We ran r2SCAN+rVV10 on TiPt2S2Se4 (Cm, monoclinic) and found that its computed direct band gap is 0.714 eV.

When monoclinic LaTaO4 (P21/c) is calculated with HSE06, the computed direct band gap is 5.090 eV.

When B7N2P2As3 (Cm, monoclinic) is calculated with RS-DDH, the computed direct band gap is 1.764 eV.

When CSe2 (P42/mnm, tetragonal) is calculated with HSE06+D3, the computed direct band gap is 3.258 eV.

When FeAsP (P2/m) (on the lattice of RuAsP) is calculated with HSE06, the computed direct band gap is 1.637 eV.

When body-centered tetragonal BN is calculated with TPSS, the computed direct band gap is 6.046 eV. When BN (hexagonal (layered), P63/mmc) is measured, the smallest direct gap is 6.42 eV (film, 300 K, photocurrent excitation spectroscopy).

When Mg3S2Te (P-3m1) (-1% uniaxial strain along [11-20]) is calculated with HSE06, the computed direct band gap is 1.678 eV, the strain energy Es is 0.720 meV atom⁻¹ and the uniaxial normal stress (compression negative) is -1.145 GPa.

We ran HSE06 on LuAl2GaN4 (Cmmm, orthorhombic) and found that its computed direct band gap is 3.615 eV and its mh* (harmonic average over directions) is 0.559 m0.

We ran HSE06 on Cu2PbSnSeTe3 (Ama2) and found that its computed direct band gap is 1.233 eV.

When K2TeI6 (I4/m, tetragonal) is calculated with r²SCAN, the computed direct band gap is 2.001 eV.

We ran B3PW91 on CaLa2PbO6 (R-3) and found that its computed direct band gap is 4.939 eV and its median optical transition energy E_med is 9.683 eV.

When SrBi2SnO6 (R3, rhombohedral) (-2.4% biaxial strain in the (10-10) plane) is calculated with HSE06, the computed direct band gap is 4.337 eV, the strain energy Es is -14.85 meV atom⁻¹ and the mean in-plane stress (negative in compression) is -0.603 GPa.